| compound | symmetry | method | remark | result | expt. |
|---|---|---|---|---|---|
| quadruple perovskite Fe₄Cu₃TmO₁₂ | Im3̄ | r2SCAN+U | 4f moments left out | highest magnetic moment on any atom 3.90 μB; saturation magnetic polarisation J$_s$ 0.00 T; min(E$_{non}$-FM) − E$_{FM}$ -202 meV per magnetic atom | - |
| NaYCl4 | P2/c | HSE06 | - | computed direct gap E$_g$^dir 6.13 eV | - |
| C14 MgIr$_2$ | - | r2SCAN | - | formation energy from the elements -0.32 eV per atom | - |
| Mn$_2$PN$_3$ | P3$_1$ | r2SCAN+rVV10 | - | highest magnetic moment on any atom 3.98 μB; saturation magnetic polarisation J$_s$ 1.72 T | - |
| MnScCl$_6$ | C2 | r2SCAN+U | - | atomic volume 26.4 Å³ per atom | - |
| KMn$_4$Sb$_2$As | P4/mmm | PBE | - | magnetic moment per atom 0.00 μ_B/atom | - |
| KYCu$_2$O$_4$ | P4/mmm | r2SCAN | - | highest magnetic moment on any atom 0.47 μB; saturation magnetic polarisation J$_s$ 0.00 T; min(E$_{non}$-FM) − E$_{FM}$ -40 meV per magnetic atom | - |
| indium monobromide (InBr) | P4mm | r2SCAN | - | atomic volume 32.2 Å³ per atom | InBr (Cmcm): volume 32.67 Å³/atom (diffraction) |